Simulation summary

Experiment gives Se (P3121) a volume of 26.10 Å³/atom (diffraction). r2SCAN+rVV10 gives t-Se a V/N of 26.9 Å^3/atom. PET-MAD-S 1.6 (machine-learned potential) predicts that RhSn2 (Fm-3m) (-1% biaxial strain in the (001) plane) has a lowest zone-centre optic mode frequency (negative when imaginary) of 140.6 cm^-1. PBEsol+D3 predicts that InAl$_4$SbAs$_4$ (Imm2, orthorhombic) (+1.5% (001) biaxial strain, out-of-plane dimension fixed) has a calculated smallest direct gap of 0.800 eV. PET-OMat-S (machine-learned potential) gives MnPd$_5$P (P4/mmm, tetragonal) (at the lattice parameters of MnNi$_5$P) (remark: without LO-TO splitting) a highest phonon wavenumber at q = 0 (without LO–TO splitting) of 536 cm^-1. MS0 predicts that 1T-VTe2 (P-3m1) (-3% biaxial strain in the (0001) plane) has a net magnetization of 0.48 μB/atom. SCAN predicts that Fe$_2$P$_2$O$_7$ (C2/m, monoclinic) (remark: doubtful: it includes the strain energy of another functional's geometry) has a ΔE$_f$ of -2.11 eV atom⁻¹. DFT (r2SCAN) predicts that AuCuCoSn (P3m1, trigonal) (at 5 GPa) has a V/N of 16.3 Å^3/atom. DFT (PBEsol) gives NaLaRuH$_6$ (F-43m, cubic) a static dielectric constant of 12.2.